According to PBEsol, rhombohedral Cd3SSe2 (R3) (+2% equibiaxial strain in (0001)) has an electron effective mass of 0.07 m_e.
According to PBE, cubic V4C3N (Pm-3m) (in the Ti4C3N lattice) has a magnetic moment of 0.0 μB/atom.
At the PBEsol level, hexagonal zinc tin nitride (ZnSnN2) (P-6m2) (+1% uniaxial strain parallel to [1-100]) (remark: doubtful) shows a density of states within about 0.2 eV of the Fermi level of 0.108 states/eV per atom.
According to MACE-MPA-0 (machine-learned potential), rhombohedral Sc2GaAlO6 (scandium gallium aluminum oxide) (R3) has a lowest optical phonon at the zone centre (negative if imaginary) of 166.5 cm⁻¹.
According to r2SCAN, cubic Ag-Co-Bi compound Ag2CoBi (Fm-3m) has a magnetic moment of 0.5 μB/atom.
According to r2SCAN, tetragonal Na3NbO8 (sodium niobium oxide) (I-42m) has an electron effective mass of 2.47 m_e.
According to PBE, Ca2CrO4 (I4/mmm) (+3% biaxial strain in the (001) plane) has a volume of 12 Å³/atom.
At the SevenNet-l3i5 (machine-learned potential) level, tetragonal Ta-Ni-Ga compound TaNiGa2 (I4/mmm) shows a lowest optical phonon at the zone centre (negative if imaginary) of -153.5 cm⁻¹.
At the PBEsol level, orthorhombic NbWV2O8 (niobium tungsten vanadium oxide) (Cmm2) (-2.4% equibiaxial strain in (100)) shows a lattice constant a of 6.696 Å, a lattice constant b of 6.529 Å, a lattice constant c of 5.580 Å, a density of 6.897 g/cm³, a mean distance to the nearest neighbour of 1.914 Å and a shortest distance from V to its first shell of neighbours of 1.836 Å.
According to PW91, Sn3Ge (P-4m2) (-2.4% biaxial strain in the (001) plane, other dimensions held) (remark: without LO-TO splitting) has a highest zone-center phonon of 214 cm-1.
According to PBE, monoclinic InCu3O2 (indium copper oxide) (P2) (+2.4% strain along [100], no Poisson relaxation) has a calculated band gap of 0.0 eV.
According to PBE+D3(BJ), trigonal ReMoS2Se2 (P3m1) has an elastic constant C33 of 65.73 GPa, an elastic constant C44 of 22.41 GPa and a Poisson's ratio (Hill average) of 0.218.
At the LDA level, trigonal Ge5Si (P-3m1) (remark: doubtful: the gap is so narrow that the bands may be crossed or inverted) shows a calculated smallest direct gap of 0.059 eV.
According to MACE-MPA-0 (machine-learned potential), zinc-blende ZnSe (F-43m) has a formation energy of -0.7 eV/atom. In experiments on it, the formation enthalpy is -170 kJ/mol, or -0.881 eV per atom (give or take 0.022, at room temperature, by oxide-melt solution calorimetry).
At the PBEsol level, tetragonal RbLaIrO4 (rubidium lanthanum iridium oxide) (I4mm) shows a density of states within about 0.2 eV of the Fermi level of 0.578 states/eV per atom.
According to PBEsol, a 2D slab of AgBiCl4 (silver bismuth chloride) (+2% uniaxial strain along the shortest lattice vector) has an electron affinity of 4.7 eV.
According to TPSS, tetragonal Fe-Pt-Ni compound FePt2Ni (P4/mmm) has a calculated band gap of 0.0 eV.
According to SevenNet-l3i5+D3(BJ) (machine-learned potential), zinc-blende hafnium carbide (+1.2% uniaxial strain parallel to [111]) has a volume of 16 Å³/atom.
According to PET-OMat-S (machine-learned potential), rhombohedral Ge2Si3 (R3m) ((0001) plane strained biaxially by +3%, remaining dimensions unchanged) has an energy relative to the unstrained cell of 21.95 meV/atom and a mean in-plane stress, positive in tension of 5.041 GPa.
According to LDA, monoclinic SnPtS4 (tin platinum sulfide) (P2/m) (remark: doubtful: it includes the strain energy of another functional's geometry) has a formation energy of -0.6 eV/atom.
According to PBE, trigonal Ga3Al3N5P (P3m1) (+1% uniaxial strain parallel to [1-100]) has a mean transverse strain of -0.233 %.
According to r2SCAN+rVV10, tetragonal K2BrCl (P4/mmm) has a calculated smallest direct gap of 5.200 eV.
At the MS2 level, trigonal Cu2NCl (P3m1) shows a density of states within about 0.2 eV of the Fermi level of 0.585 states/eV per atom, a mean Fermi velocity of 3.132 10⁵ m/s, a spin polarisation near the Fermi level of -32.55 % and a largest spin moment on one atom of 0.275 μB.
At the rev-vdW-DF2 level, tetragonal MgPbO2 (magnesium lead oxide) (P4mm) shows a density of 6.191 g/cm³, a mean distance to the nearest neighbour of 2.144 Å, a lattice constant a of 3.985 Å, a lattice constant c of 13.35 Å and a mean distance from the Pb site to its 4 nearest neighbours of 2.330 Å.
At the PBE+D3(BJ) level, rhombohedral WSSe (R3m) shows a volume of 19 Å³/atom.
According to PET-OMAD-S (machine-learned potential), rutile VO2 (P42/mnm) (at 10 GPa) has a volume of 9 Å³/atom. In the lab, VO2 (P42/mnm) at ambient pressure shows a volume of 9.77 Å³/atom (diffraction).
According to optB88-vdW, rhombohedral Sn2SeTe (R-3m) has a volume of 31 Å³/atom.
According to PBE, cubic Nb-Pb compound Nb3Pb (Pm-3n) (in the Nb3Al lattice) has a mean distance to the nearest neighbour of 2.674 Å and a mean distance from the Pb site to its 12 nearest neighbours of 2.904 Å.
At the EAM (force field) level, orthorhombic W-Mo compound W2Mo (Fmmm) (-0.75% uniaxial strain parallel to [010]) shows an energy relative to the unstrained cell of 1.049 meV/atom and a uniaxial stress, positive in tension of -2.823 GPa.
At the rev-vdW-DF2 level, TaSnSe4 (P2/m) shows a density of states within about 0.2 eV of the Fermi level of 0.440 states/eV per atom.
According to r2SCAN, rhombohedral GaBAsBi (R3m) (remark: doubtful) has a mean Fermi velocity of 9.269 10⁵ m/s.
At the rev-vdW-DF2 level, tetragonal TeMoO6 (P4/mmm) (4.5 GPa) shows a calculated band gap of 0.0 eV.